Calculated properties

Mn8Co13Ga2C6 (space group Fm-3m); DFT (PBE); a 10.46 Å
MoW2S6, sheet; HSE06@PBE; IP 5.94 eV
YGaAl2N4 (space group P-42m), +3.6% shear strain between [110] and [001]; TPSS; computed band gap E_g 1.82 eV
L11 NiCu (space group R-3m), -3.6% (0001) biaxial strain, out-of-plane dimension fixed; DFT (PBEsol) (remark: doubtful); magnetic moment per atom 0.00 Bohr magnetons per atom
PbHgTe2 (space group P4/mmm), in the CdHgTe2 lattice; DFT (PBEsol); avg. NN distance r_NN 3.003 Å; average nearest-neighbor distance at the 6-coordinate Pb site 3.004 Å
GeSb2SeTe3, sheet, uniaxial ε = -1% along the shortest lattice translation; r²SCAN+rVV10; computed direct band gap 0.841 eV
aluminum nitride (AlN), sheet; SCAN; direction-averaged hole mass m_h (harmonic mean) 1.471 m₀
GeBi2Te4, sheet; HSE06@PBE; computed direct band gap 1.067 eV
LaBiAl2O6 (space group R32), ε_biax = -1.5% in the (0001) plane; DFT (PBE); a 5.331 Å; lattice parameter c 13.24 Å; density 7.609 g/cm^3; avg. NN distance r_NN 2.011 Å; shortest O nearest-neighbour distance 1.905 Å; longest O–neighbour distance in the first coordination sphere 1.914 Å
LaCrGe2 (space group Cmcm); DFT (PBEsol); magnetic moment per atom 0.84 Bohr magnetons per atom
tetragonal potassium hexachlorostannate, uniaxial strain ∥ [001]: +3%, transverse dimensions constant; DFT-LDA; average electron effective mass 0.59 m₀
iron palladium (FePd) (space group P63/mmc); DFT (PBE); average DOS within approximately ±0.2 eV of the Fermi level 0.838 states/eV per atom; Fermi-surface average of v_F 3.535 10⁵ m/s; electron spin polarization in an energy window around E_F -66.20 %; largest atomic spin magnetic moment 2.930 μB; polarization-averaged intraband plasma energy 5.807 eV; basal-plane Drude plasma energy ħω_p 6.178 eV [experiment: FePd (P4/mmm): ordered moment 3.01 μB (for Fe, extrapolated from room temperature to 0 K, by neutron diffraction)]
NbCoPb (space group F-43m); PET-OMAD-S (machine-learned potential) (remark: without LO-TO splitting); highest Γ-point phonon frequency 239 cm^-1
Fe2CoPd (space group Cmmm), ε_biax = -1% in the (010) plane; PET-OMat-S (machine-learned potential); ΔE vs. the undeformed cell 0.556 meV atom⁻¹; average of the two in-plane principal stresses (tension taken as positive) -0.689 GPa
TaPtS4 (space group P2/m), external pressure of 1 GPa; r²SCAN+rVV10; computed band gap E_g 0.00 eV
GeGaSbSe4 (space group I-4m2); DFT-LDA (remark: doubtful: it includes the strain energy of another functional's geometry); formation energy from the elements -0.17 eV/atom